{"formula": "wurtzite SiGe", "lab value": "Si0.5Ge0.5 (alloy, amorphous): optical gap 1.45 eV (film, hydrogenated a-Si,Ge:H, about 50 at.% Ge, glow discharge, Tauc plot)", "xc": "GW (G0W0 from PBE)", "calculated energy band gap [eV]": 0.84}
{"formula": "Mn₂PtPd", "sg": "Pmmm", "case": "uniaxial strain ∥ [100]: +1.2%", "xc": "DFT-PBE", "remark": "doubtful: the run may have ended in a false, metastable or unconverged electronic or spin state", "DOS within ~0.4 eV of EF [states/eV per atom]": 0.491}
{"formula": "MgCd₂ZnS₄", "sg": "R3m", "xc": "DFT-PBEsol", "bulk modulus [GPa]": 63}
{"formula": "OsRu₃Sb₈", "sg": "C2/m", "xc": "DFT-PBE", "remark": "doubtful: it includes the strain energy of another functional's geometry", "E_form [eV atom⁻¹]": -0.17}
{"formula": "Ca₅Ga₂As₆", "sg": "Pbam", "case": "pressure: 1 GPa", "lab value": "Ca5Ga2As6 (Pbam) at ambient pressure: volume 23.90 Å³/atom (diffraction)", "xc": "DFT-PBEsol", "volume per atom [Å³/atom]": 23.0}
{"formula": "GeSi₅N₈", "sg": "Pm", "case": "uniaxial strain ∥ [010]: +1%", "xc": "PET-OMat-S (machine-learned potential)", "strain energy per atom [meV per atom]": 1.486, "applied uniaxial stress (σ > 0 for tension) [GPa]": 4.339}
{"formula": "Sc₂InN₃", "sg": "C2/m", "case": "-0.8% equibiaxial strain in (001)", "xc": "DFT (LDA)", "conduction-band effective mass [m_e]": 0.40}
{"formula": "InGaSb₂", "sg": "Pmn2₁", "xc": "PET-OMat-S (machine-learned potential)", "volume per atom [Å³/atom]": 33.1}
{"formula": "MgZn2O3", "sg": "Cm", "case": "+2% biaxial strain in the (001) plane", "xc": "DFT-PBE", "longest Mg–X distance (X = first-shell neighbor) [Å]": 2.012, "ε⊥ (normal to the (001) plane) [%]": -2.045}
{"formula": "Sn2Ge2SeTe3", "sg": "Cm", "case": "-1% uniaxial strain along [001]", "xc": "HSE06@PBE", "calculated smallest direct gap [eV]": 0.712}
{"formula": "ErCoGe", "sg": "Pnma", "xc": "DFT-PBE", "unit-cell parameter a [Å]": 6.834, "lattice constant b [Å]": 4.214, "length of lattice vector c [Å]": 7.136}
{"formula": "CdZn₂O₃", "sg": "Cm", "xc": "DFT-PBEsol", "E_form [eV atom⁻¹]": -1.29}